Calculated properties

1. K2NiMnTe3 [Cm]: HSE calculated smallest valence-to-conduction band separation at the same k-point 1.32 eV
2. Cs3Mn3V4O16 [P-1]: r²SCAN+U volume per atom 16.8 Å³ per atom; vs lab value: volume 16.60 Å³/atom (diffraction)
3. NaTl3Be2F8 [P-3m1]: HSE volume per atom 15.9 Å³ per atom
4. LaPtP [P6_3/mmc]: GGA-PBE magnetic moment per atom 0.00 μ_B/atom
5. Li2CaZn5Fe2O10 [P1]: r²SCAN (remark: the magnetic order is undecided) magnetic moment per atom 0.00 μ_B/atom
6. Rb2PtBr5 [I4/mmm]: r²SCAN heat of formation -1.23 eV atom⁻¹
7. Ba4Cu2Fe2O9 [C2]: r²SCAN magnetic moment per atom 0.00 μ_B/atom
8. Ba3P14 [P-1]: r²SCAN+rVV10 heat of formation -0.56 eV atom⁻¹
9. SrSn3 [Pm-3m]: r²SCAN+rVV10 magnetic moment per atom 0.00 μ_B/atom
10. Y(IO3)2Cl [R-3m]: r²SCANh calculated smallest valence-to-conduction band separation at the same k-point 4.14 eV, density 4.07 g/cc, formation energy ΔEcp relative to the most competing phases 20 meV/atom
11. ScRu3B2 [P6/mmm]: r²SCAN heat of formation -0.48 eV atom⁻¹
12. HBO2 [P3_1]: r²SCAN volume per atom 6.7 Å³ per atom; vs lab value: HBO2 (P21/c): volume 8.79 Å³/atom (183 K, diffraction)
13. CrN [R-3m]: r²SCAN heat of formation -0.84 eV atom⁻¹; vs lab value: CrN (Fm-3m): formation enthalpy -123.1 kJ/mol, or -0.6379 eV/atom (298 K)
14. celestine (SrSO4) [Pnma]: evGW0 from r²SCAN Eg^dir (evGW₀) 10.08 eV
15. TiCrAlC [P-6m2]: r²SCAN magnetic moment per atom 0.00 μ_B/atom
16. ordered Mg0.5Hg0.5O [R-3m]: r²SCAN magnetic moment per atom 0.00 μ_B/atom
17. HfCl2 [Pnma]: r²SCAN+rVV10 volume per atom 21.8 Å³ per atom
18. Ca2TcO4 [Pbam]: r²SCAN volume per atom 12.5 Å³ per atom
19. RbFeMo2O8 [P-3m1]: r²SCAN+U min(donor d weight at VB edge, acceptor d weight at CB edge) 4 %
20. Li2SrSn [Fm-3m]: HSE calculated energy gap 0.00 eV
21. NiBe2 [Pnma]: r²SCAN incompressibility 170 GPa
22. La2MoO6 [I-42m]: HSE calculated energy gap 5.01 eV; vs lab value: band gap 3.65 eV (powder, absorption edge from reflection spectrum)
23. ordered Zr0.5Ti0.5O2 [C2/m]: HSE magnetic moment per atom 0.00 μ_B/atom
24. RbIn2SbO6 [C2/m]: r²SCAN shear modulus G 26 GPa, modulus of elasticity 68 GPa
25. TmCuAs2 [P4/nmm]: r²SCAN volume per atom 18.1 Å³ per atom; vs lab value: volume 18.15 Å³/atom (295 K, diffraction)
26. cotunnite-type SrH2 [Pnma]: AFQMC on cohesion (with the RPA's size correction) cohesive energy from auxiliary-field quantum Monte Carlo 2.75 eV atom⁻¹, fraction of the cohesive energy due to electron correlation 24 %; vs lab value: cohesive energy 2.69 eV per atom
27. MgCuGa [Cmcm]: r²SCAN density 5.69 g/cc, E_coh 3.03 eV atom⁻¹, total DOS at the Fermi energy 0.23 per eV per atom
28. Fe5Be2P [Ima2]: r²SCAN heat of formation -0.18 eV atom⁻¹
29. K4Sr2SnAs4 [P6_3cm]: r²SCAN+rVV10 density 3.48 g/cc, formation energy ΔEcp relative to the most competing phases -22 meV/atom, E_coh 2.97 eV atom⁻¹
30. Rb2CuFeCl6 [Fm-3m], transition: Néel: r²SCAN+rVV10 fit to orders θCW (fit to energies of magnetic configurations) -391 K, magnon bandwidth from energy mapping 28 meV, spin-wave speed c from a spin model fitted to the energies of magnetic orderings 21.0 km/s
31. orthorhombic CuGeO3 [Pmma]: r²SCAN+rVV10 density 5.23 g/cc, formation energy ΔEcp relative to the most competing phases 61 meV/atom, E_coh 4.75 eV atom⁻¹; vs lab value: density 5.1 g/cm³ (300 K)
32. Nb2B3 [Cmcm]: r²SCAN shear modulus G 220.3 GPa, modulus of elasticity 527 GPa